## AgRu (P4/mmm), in the RuIr lattice
PW91 results
theoretical electronic band gap: 0.00 eV

## ZrHfN<sub>2</sub> (P-6m2), uniaxial strain ∥ [0001]: -3%
r2SCAN results
mean strain normal to the load axis: 0.563 %

## face-centered cubic metallic lithium, (111) in-plane biaxial strain of +2%
PW91 results
volume per atom: 21.0 Å³/atom
lab value: unstrained Li (Fm-3m): volume = 21.35 Å³/atom (diffraction)

## wurtzite magnesium telluride (P6<sub>3</sub>mc), uniaxial strain ∥ [0001]: +2.4%
PBE results
E<sub>strain</sub>: 2.629 meV/atom
uniaxial stress σ (positive in tension): 1.050 GPa

## AgNaCl<sub>2</sub> (P-3m1), (0001) in-plane biaxial strain of -1.5%
PBEsol results
average electron effective mass: 0.39 mₑ

## Sn<sub>4</sub>Ir<sub>3</sub>Pt (R3)
PBE results
N(E<sub>F</sub>): 0.454 states/eV per atom

## trititanium pentaoxide (C2/m), (100) in-plane biaxial strain of +1%
r2SCAN results
d<sub>max</sub> from O to its first coordination shell: 2.171 Å
ε<sub>zz</sub> (z normal to the (100) plane): -1.051 %

## Sn<sub>3</sub>GeO<sub>8</sub> (Pmm2)
PBE+D3(BJ) results
remark: doubtful: it includes the strain energy of another functional's geometry
ΔH<sub>f</sub>: -1.52 eV atom⁻¹